Within r2SCAN meta-GGA, tetragonal LaVO<sub>4</sub> is found to have a volume of 15.2 Å³ per atom. In the lab, LaVO4 (P21/c) shows a volume of 13.90 Å³/atom (293 K, diffraction).
Within r2SCAN meta-GGA, Magnéli phase Ti<sub>5</sub>O<sub>9</sub> is found to have a volume of 10.5 Å³ per atom. Experimentally, it has a volume of 10.61 Å³/atom (diffraction).
ZrNb2C2 (Immm) was studied in r2SCAN meta-GGA, where its volume equals 14.2 Å³ per atom.
Within r2SCAN+U, LaCu<sub>3</sub>Fe<sub>4</sub>O<sub>12</sub> (#204) is found to have a volume of 10.2 Å³ per atom. When LaCu3Fe4O12 (Im-3) is measured, the volume is 10.21 Å³/atom (100 K, diffraction).
TiTaBi (P4/nmm) was studied in r2SCAN+rVV10, where its volume equals 22.0 Å³ per atom.
Sc5TaC4 (C2/m) was studied in r2SCAN meta-GGA, where its volume equals 14.8 Å³ per atom.
monoclinic ZnSiO<sub>3</sub> pyroxene was studied in r2SCAN meta-GGA, where its volume equals 11.1 Å³ per atom. In the lab, it shows a volume of 11.05 Å³/atom (diffraction).
The random-alloy phase of Sn<sub>x</sub>Ti<sub>1−x</sub>Se<sub>2</sub> (x = 0.758) (#164) was studied in r2SCAN+rVV10, where its volume equals 25.5 Å³ per atom.
The random-alloy phase of ScSi<sub>1−x</sub>Ga<sub>x</sub> (x = 0.267) (#63) was studied in r2SCAN meta-GGA, where its volume equals 18.6 Å³ per atom.
The random-alloy phase of Cr<sub>x</sub>Ru<sub>1−x</sub>O<sub>2</sub> (x = 0.75) (#136) was studied in r2SCAN+U, where its volume equals 9.8 Å³ per atom.
Within r2SCAN meta-GGA, the random-alloy phase of Hf<sub>x</sub>Sn<sub>1−x</sub>O<sub>2</sub> (x = 0.75) (#14) is found to have a volume of 11.6 Å³ per atom.
Tb<sub>6</sub>Dy<sub>3</sub>Tm<sub>2</sub>Th (#12) was studied in r2SCAN meta-GGA, where its volume equals 31.7 Å³ per atom.
A random alloy of Zn0.1Cd0.9Te (P63mc) was studied in r2SCAN+rVV10, where its volume equals 33.9 Å³ per atom.
Within r2SCAN+U, BaNiF<sub>6</sub> (#166) is found to have a volume of 13.5 Å³ per atom.
Within r2SCAN meta-GGA, Nb2Pt3 (Immm) is found to have a volume of 16.1 Å³ per atom.
Within r2SCAN meta-GGA, a random alloy of Ca0.25Ce0.75Rh2 (Fd-3m) is found to have a volume of 17.9 Å³ per atom.
BiSeBr (#186) was studied in r2SCAN+rVV10, where its volume equals 31.6 Å³ per atom.
chalcopyrite Ga<sub>0.5</sub>Al<sub>0.5</sub>N was studied in r2SCAN meta-GGA, where its volume equals 10.9 Å³ per atom.
A random alloy of Sn0.481Hf0.519Se2 (P-3m1) was studied in r2SCAN+rVV10, where its volume equals 26.0 Å³ per atom.
antifluorite Mg<sub>2</sub>C was studied in r2SCAN meta-GGA, where its volume equals 13.3 Å³ per atom.
Within r2SCAN+rVV10, the random-alloy phase of Zr(Te<sub>1−x</sub>S<sub>x</sub>)<sub>2</sub> (x = 0.2595) (#164) is found to have a volume of 29.5 Å³ per atom.
GaP<sub>3</sub>O<sub>9</sub> (#14) was studied in r2SCAN meta-GGA, where its volume equals 14.5 Å³ per atom.
Within r2SCAN+rVV10, CeSnOSe2 (P4/nmm) is found to have a volume of 22.5 Å³ per atom.
Within r2SCAN+rVV10, CsBi<sub>2</sub>CuBr<sub>8</sub> (#2) is found to have a volume of 36.7 Å³ per atom.
LiMnFeF<sub>6</sub> (#150) was studied in r2SCAN+U, where its volume equals 11.5 Å³ per atom.
Within r2SCAN+rVV10, Cu<sub>2</sub>TcBr<sub>6</sub> (#148) is found to have a volume of 25.1 Å³ per atom.
Within r2SCAN meta-GGA, YF<sub>3</sub> (#165) is found to have a volume of 11.5 Å³ per atom. Experiment gives YF3 (Pnma) a volume of 11.95 Å³/atom (diffraction).
Within r2SCAN+rVV10, Li2SeI6 (R-3) is found to have a volume of 32.9 Å³ per atom.
Within r2SCAN+rVV10, the random-alloy phase of SrMg<sub>2</sub>Sb<sub>1.476</sub>As<sub>0.524</sub> (#164) is found to have a volume of 28.6 Å³ per atom.
The random-alloy phase of Zn<sub>x</sub>Cd<sub>1−x</sub>S (x = 0.636) (#216) was studied in r2SCAN meta-GGA, where its volume equals 21.5 Å³ per atom.
The random-alloy phase of GeTe<sub>1−x</sub>Se<sub>x</sub> (x = 0.244) (#160) was studied in r2SCAN+rVV10, where its volume equals 26.3 Å³ per atom.
Within r2SCAN meta-GGA, the random-alloy phase of La<sub>2</sub>Sn<sub>0.7</sub>Zr<sub>1.3</sub>O<sub>7</sub> (#227) is found to have a volume of 14.3 Å³ per atom.